ThCo (Cmcm); DFT (PBE); mass density: 11.67 g/cm³; energy relative to the most stable decomposition products: -104 meV/atom; E_coh per atom: 6.00 eV atom⁻¹; DOS at EF: 0.70 per eV per atom
Ni2Sb2Te (P63mc); DFT (r2SCAN); ΔEf: -0.19 eV atom⁻¹
praseodymium platinum hydride (PrPt2H2) (#191), (11-20)-oriented surface; DFT (r2SCAN); surface energy per unit area: 1.11 J/m²
Cu2O containing 10^15.1 N atoms/cm³, grown at 700 °C and anion richness 1 (0 = anion-poor, 1 = anion-rich); our DFT code (r2SCAN) (remark: in holes, at the solubility limit); log10 of the doping limit per cubic centimeter: 19.39
PbZrF6 (Cmme); DFT (r2SCAN); mass density: 6.06 g/cm³; energy relative to the most stable decomposition products: -11 meV/atom; E_coh per atom: 5.23 eV atom⁻¹; vs experiment: density = 5.9 g/cm³
yttrium rhodium germanide (YRh2Ge2) (#139); DFT (r2SCAN); cell volume per atom: 17.4 A^3/atom; vs experiment: volume = 17.18 Å³/atom (diffraction)
Si: silicon with 1 C and 4 O added, structure 72ddc9; our DFT code (PBEsol); relative energy (starting structure = 0): -4.05 eV
Ba-Ir compound Ba2Ir (#136), (210)-oriented surface; DFT (PBE); surface energy per unit area: 0.40 J/m²
As center in Ga32In4N36; VASP (HSE06 on PBE+U geometries); defect level (VBM = 0): 0.4546 eV; h⁺ capture barrier: 0.0282 eV; EPL: 2.05 eV; electron capture coefficient (radiative): 5.51 10⁻¹³ cm³/s
ZnTe containing 10^18 Li atoms/cm³, grown at 925 °C and anion richness 1 (0 = anion-poor, 1 = anion-rich); VASP (PBEsol with hybrid band edges); base-10 logarithm of the hole concentration per cm³: 17.94; log10 of the solubility limit in cm⁻³: 20.95; μ − μ_sat: -0.672 eV
niobium-doped WSe2 containing 20 mol% MoSe2, with a dopant concentration of 10^19.5 cm⁻³, after growth in 10^−4 bar of hydrogen at 900 °C and anion share 0.75 followed by annealing at 550 °C; VASP (PBEsol with hybrid band edges); base-10 logarithm of the hole concentration per cm³: 18.62; acceptor energy level: 0.141 eV; μ − μ_sat: -0.649 eV
lithium nickel fluoride (LiNiF4) (#12); r2SCAN, with faces that a learned potential relaxed and DFT didn't; energy of formation of a 5 nm nanocrystal based on surface slabs optimised with an ML potential instead of DFT: -2.353 eV atom⁻¹
Mg2PoTe (#122); r2SCAN+rVV10; net magnetization: 0.00 μB per atom
uranium copper germanide (U3Cu4Ge4) (#71); DFT (r2SCAN); mass density: 10.51 g/cm³; energy relative to the most stable decomposition products: -31 meV/atom; E_coh per atom: 4.68 eV atom⁻¹; DOS at EF: 0.45 per eV per atom
LiNbO3-type PbNiO3; r2SCAN+U; ΔEf: -1.15 eV atom⁻¹
CaScGe2 (Pmmn); DFT (PBEsol); ΔEf: -0.77 eV atom⁻¹
AlGeTaN4(001) surface (#11); r2SCAN+rVV10; surface energy per unit area: 0.52 J/m²
Sr-Sc-Sn compound Sr2ScSn2 (#127); DFT (r2SCAN); net magnetization: 0.00 μB per atom
NiBe (Pm-3m), (210) surface, no spin; DFT (PBE); WF: 4.66 eV
zirconium cobalt ruthenium antimonide (Zr3Co2RuSb3) (#156); DFT (r2SCAN); net magnetization: 0.00 μB per atom
Al4As3P (#156); DFT (r2SCAN); mass density: 3.39 g/cm³; energy relative to the most stable decomposition products: 12 meV/atom; E_coh per atom: 3.94 eV atom⁻¹
U-Rh-Hg compound U2RhHg2 (#139); DFT (r2SCAN); maximum local magnetic moment: 2.48 Bohr magnetons; magnetization: 0.00 T; abs((N_↑ − N_↓)/(N_↑ + N_↓)) at EF: 0.0 %; energy change from FM to the most stable non-FM ordering: -14 meV per magnetic atom
B2 ZrRu (Pm-3m); DFT (r2SCAN); net magnetization: 0.00 μB per atom
Cs2GaF5 (I4mm); DFT (r2SCAN); mass density: 3.97 g/cm³; E_coh per atom: 4.07 eV atom⁻¹
TlHF2 (I4/mcm); r2SCAN+rVV10; net magnetization: 0.00 μB per atom
ZnAl2Sb2I2 (#115); r2SCAN+D4; ΔEf: -0.33 eV atom⁻¹
Os-Pt-Ag compound Os2Pt2Ag (#164), face: (0 0 1); BEEF-vdW, with faces that a learned potential relaxed and DFT didn't; energy of formation of a 5 nm nanocrystal based on surface slabs optimised with an ML potential instead of DFT: 0.348 eV atom⁻¹
NV⁻ center in diamond with two Ge atoms at back sites under (−2, −2, +2)% strain; our DFT code (PBE, 216 sites); ZFS parameter D: 2455 MHz; ¹³C anisotropic hyperfine parameter b (C1 site): 24.3 MHz
BaCuTeF (#129); DFT (r2SCAN); Wulff-averaged surface energy: 0.39 J/m²; dominant facet family's share of the equilibrium crystal shape (ECS) area: 59 %; ECS flatness: 1.09; Wulff shape elongation: 1; ECS sphericity: 0.92; formation energy E_f of 5 nm NPs: -2.067 eV atom⁻¹
lithium beryllium aluminum nitride (LiBe4AlN4) (#12); DFT (r2SCAN); mass density: 3.02 g/cm³; energy relative to the most stable decomposition products: 38 meV/atom; E_coh per atom: 5.15 eV atom⁻¹
samarium rhodium antimonide (SmRhSb) (#62); DFT (r2SCAN); cell volume per atom: 22.0 A^3/atom
stannite Cu2ZnSiTe4 (#121); r2SCAN+rVV10; net magnetization: 0.00 μB per atom